Simulation summary

K2AuCuSe2 (potassium gold copper selenide) (C2/m)
functional: DSH
calculated smallest direct gap: 3.446 eV

ScGa2AlN4 (P-42m), -0.8% biaxial strain in the (100) plane
functional: HSE
calculated smallest direct gap: 4.160 eV

HfMoN2 (hafnium molybdenum nitride) (Pmma)
functional: r²SCAN+SOC
calculated band gap: 0.0 eV

In3GaN2Sb2 (C2/m)
functional: GGA-PBEsol
lowest optical phonon at the zone centre (negative if imaginary): -133.3 cm⁻¹

Sc6InN7 (scandium indium nitride) (Immm)
functional: r²SCAN
mean electron effective mass: 0.30 m_e

YZr4O9 (yttrium zirconium oxide) (P1), at 2.5 GPa
functional: r²SCAN
longest distance from O to its first shell of neighbours: 2.711 Å
change in volume: -1.233 %

Al2S2Se (C2/m)
functional: r²SCAN+D3(BJ)
mean distance from Se to its 3 nearest neighbours: 2.494 Å

Ca2AlGeP (P21/m)
functional: r²SCAN
calculated smallest direct gap: 0.266 eV

NaCl-type mercuric oxide
functional: HSE06+D3(BJ)
calculated band gap: 0.0 eV
lab value: HgO (Pnma): band gap 2.2 eV (at an unstated temperature)

Pt3Pd5 intermetallic (R-3m)
functional: r²SCAN
resistivity from phonons at 300 K (in the basal plane): 11.54 μΩ cm
resistivity from phonons at 300 K (along c): 11.87 μΩ cm
electron-phonon coupling constant λ: 0.420
electrons' mean free path at 300 K: 5.881 nm

Al4Ga4P3As4Sb (Pm)
functional: PBEsol+D3
mean electron effective mass: 0.15 m_e

InGa2AlSb4 (indium gallium aluminum antimonide) (I-42m)
functional: rVV10
elastic constant C44: 30.60 GPa
Poisson's ratio (Hill average): 0.264
Vickers hardness (empirical estimate): 3.614 GPa
longitudinal speed of sound in a polycrystal: 3.868 km/s
transverse speed of sound in a polycrystal: 2.191 km/s
elastic Debye temperature: 228.5 K

BiSbSe3 (P2/m)
functional: r²SCAN+D3(BJ)
formation energy: -0.4 eV/atom

SrZnOTe (P63mc)
functional: GGA-PBEsol
mean electron effective mass: 0.18 m_e

Ga4SeS3 (Cm)
functional: r²SCAN+D3(BJ)
formation energy: -0.8 eV/atom

CsNaCdO2 (cesium sodium cadmium oxide) (C2/m)
functional: N12
mean electron effective mass: 0.31 m_e

lithium hexafluorostannate (P-31m)
functional: GGA-PBEsol
volume: 11 Å³/atom

TiMoGe2Si2 (Amm2)
functional: r²SCAN
lowest optical phonon at the zone centre (negative if imaginary): 136.9 cm⁻¹

GaAl4P5 (gallium aluminum phosphide) (I-4), -0.5% biaxial strain in the (110) plane
functional: r²SCAN
volume: 20 Å³/atom

GaAlB3N5 (R3m)
functional: GGA-PBEsol
lowest optical phonon at the zone centre (negative if imaginary): 124.4 cm⁻¹
mean electronic relative permittivity: 5.090
long-wavelength refractive index (mean over directions): 2.256
birefringence (extraordinary less ordinary index): 0.018

CsRbSeF6 (P3m1)
functional: GGA-PBEsol
shear modulus (Hill average): 9.40 GPa
Young's modulus (Hill average): 24.43 GPa
Poisson's ratio (Hill average): 0.300
longitudinal speed of sound in a polycrystal: 2.787 km/s
transverse speed of sound in a polycrystal: 1.489 km/s

Sr5SSe4 (I4/mmm), at 4 GPa
functional: r²SCAN
static dielectric constant: 10

In2GaAlP4 (indium gallium aluminum phosphide) (P3m1)
functional: r²SCAN
remark: without LO-TO splitting
highest zone-center phonon frequency: 439 cm-1

RbLiO2 (rubidium lithium oxide) (P6_3/mmc)
functional: GGA-PBEsol
formation energy: -1.2 eV/atom